Crystal & Symmetry & System & Method & Remark & Result & experiment \\
\hline
PbHfO2S & P4/mmm & at 15 GPa & optB88-vdW & doubtful & hole effective mass (harmonic mean over directions) 0.183 m_e & - \\
CsYHgSe3 & Cmcm & +1% biaxial strain in the (001) plane & DFT-PBEsol & - & theoretical min. direct gap 1.354 eV & unstrained CsYHgSe3 (Cmcm): band gap = 2.54 eV (single crystal, (001) face, single-crystal optical absorption) \\
Pb3Ti2S7 & I4/mmm & - & DFT (LDA) & - & theoretical electronic band gap 0.0 eV & - \\
ordered Ge0.5Si0.5O2 & #65 & +2.4% [100] uniaxial strain, lateral dimensions fixed & DFT-PBEsol & - & ε(0) 14 & - \\